Calculated properties

PBEsol predicts that the (11-20) surface of Mg2Cd3SeTe4 (space group R3m) (4.5 Å film) has a computed band-gap energy of 2.25 eV.
HSE06 predicts that zinc at the aluminum position (next to 4 As) in InAl3As3Sb (space group Pm, #6) (substituted fraction x = 1/12) (remark: doubtful: it includes the strain energy of another functional's geometry) has a substitution energy of 1.25 eV.
r2SCAN predicts that the (11-20) facet of ordered AlAs0.5Sb0.5 (space group P3m1, #156) (4.2 Å thick layer) has a γ_surf of 0.53 J/m2.
r²SCAN+rVV10 predicts that boron at the carbon position (site 2 of 6) in Ta3TiV2C6 (space group P3m1, #156) (substituted fraction x = 1/24) (remark: doubtful: the cells may differ in a second way, such as a distortion that only some of them made, so their differences needn't come from the stated change) has a substitution energy of 0.61 eV.
r2SCAN predicts that BaPd2Zn2 (space group Fmmm, #69) (remark: doubtful: the cells may differ in a second way, such as a distortion that only some of them made, so their differences needn't come from the stated change) has a G_VRH of 20.15 GPa and a Young's modulus (Voigt–Reuss–Hill average) of 54.53 GPa.
HSE06 gives chromium at the molybdenum position in Nb4MoSi3 (space group C2/c, #15) (substituted fraction x = 1/4) a DOS near EF (about ±0.4 eV) of 0.460 states/eV per atom.
r2SCAN gives neutral antisite zinc on the titanium sublattice (next to 4 Ga and 8 Ti) in Ti6ZnGa (space group P4/mmm, #123) (pure-element reservoirs, 32-atom supercell) an E_form of 0.17 eV.
HSE06 gives the (100) facet of Mn2Hg5 (space group P4/mbm, #127) (14.6 Å thick layer) a magnetic moment of 1.28 Bohr magnetons per atom.
MS-B86bl gives a thin film exposing the (001) face of Ca3InGa (~8 Å thick ({110} of the parent tetragonal lattice), outermost Ca replaced by Li) a workfunction of 3.51 eV.
HSE06 predicts that the (010) surface of MoIr5 (space group C2/m) (5.8 Å film) has a DOS near EF (about ±0.2 eV) of 0.838 states/eV per atom.
OFR2 predicts that a neutral Rh vacancy in MgRh2Si (space group Fm-3m) (32-atom cell) has a DOS near EF (about ±0.4 eV) of 0.306 states/eV per atom.
LDA gives the neutral tellurium vacancy (site 6 of 6) in Mg3Cd2HgTe6 (space group Cm, #8) (36 atoms per supercell) a computed largest Eg near the Fermi energy of 0.979 eV and a computed energy separation between the highest filled and lowest empty states of 0.979 eV.
SevenNet-l3i5+D3(BJ) (machine-learned potential) predicts that CuAsO4 (space group I41md, #109) has an atomic volume of 9.7 Å3/atom.
SevenNet-0 (machine-learned potential) predicts that the (10-10) facet of Hf3PtAl3Ge2 (space group P-62m, #189) (11.7 Å thick layer) has a γ_surf of 1.38 J/m2.
HISS predicts that the (11-20) surface of KTaO3 (space group R-3) (8.1 Å film) has an IP of 8.17 eV.
r2SCAN gives InAl3P4 (space group Pc) a lattice parameter a of 7.577 angstrom, a unit-cell parameter b of 6.819 angstrom and a c lattice constant of 7.568 angstrom.
HSE06 predicts that zinc at the palladium position in La5PdCu2 (space group Fmmm, #69) (substituted fraction x = 1/4) has a substitution energy of 1.20 eV.
r2SCAN gives Sr2AgCuO4 (space group P4/mmm) an elastic constant C44 of 38.97 GPa, a Poisson's ratio (Hill) of 0.271, a longitudinal wave speed cL in a polycrystal of 5.631 km s⁻¹, an aggregate shear-wave velocity VS of 3.155 km s⁻¹ and a Debye temperature ΘD from the average sound velocity of 433.3 K.
HSE06 predicts that YSc5Ni2Zn4 (space group C2/m, #12) has a heat of formation of -0.41 eV/atom.
r2SCAN gives pyrite-type PbO2 (space group Pa-3) an atomic volume of 12.9 Å3/atom. When PbO2 (P42/mnm) is measured, the volume is 13.87 Å³/atom (diffraction).
r2SCAN gives Ni2AgSi (space group P4/mmm, #123) a heat of formation of -0.24 eV/atom.
r2SCAN gives the neutral oxygen vacancy (site 2 of 2) in 6H-BaFeO3 (30 atoms per supercell) an average displacement of first-nearest-neighbor atoms away from the defect site of 0.219 angstrom and a maximum atomic displacement in the host lattice of 0.236 angstrom.
vdW-DF-cx predicts that the (110) facet of BaSr2Zn (space group P4mm, #99) (8.5 Å thick layer) (remark: doubtful: it includes the strain energy of another functional's geometry) has a γ_surf of 0.71 J/m2.
HISS predicts that TaMo3Ge4Si4 (space group Pm, #6) has a DOS near EF (about ±0.4 eV) of 0.155 states/eV per atom.
PBEsol gives neutral oxygen at an interstitial site in ScZrSi (space group P4/nmm, #129) (24 atoms per supercell) a DOS near EF (about ±0.4 eV) of 0.732 states/eV per atom.
r2SCAN gives SrCuO4 (space group P-1) (remark: doubtful) an effective mass of electrons of 1.42 m0.
PET-MAD-S 1.6 (machine-learned potential) predicts that a neutral Se-on-Te antisite in Pb4Se3Te (space group I4/mmm) (32-atom cell, from the pure elements) has an E_form of -0.50 eV.
r2SCAN predicts that the (100) facet of Ag2In3 (space group P4/mbm, #127) (7.5 Å thick layer) has a γ_surf of 0.47 J/m2.
PET-MAD-S 1.6 (machine-learned potential) predicts that CsLaSnF6 (space group P321, #150) has a G_VRH of 17.80 GPa, a Young's modulus (Voigt–Reuss–Hill average) of 47.48 GPa, an elastic constant C11 of 63.00 GPa, an elastic constant C12 of 34.91 GPa, an elastic constant C13 of 32.44 GPa and an elastic constant C33 of 115.3 GPa.
PBEsol gives Na4InBr5 (space group I4/m, #87) a Debye temperature ΘD from the average sound velocity of 181.9 K.
r2SCAN predicts that the (11-20) facet of MgZn3S3Se (space group P3m1, #156) (9.7 Å thick layer) has a γ_surf of 0.50 J/m2.
HISS gives the (110) surface of Ti4Ru5Sn (space group P4/mmm) (4.3 Å film) a DOS near EF (about ±0.2 eV) of 0.549 states/eV per atom.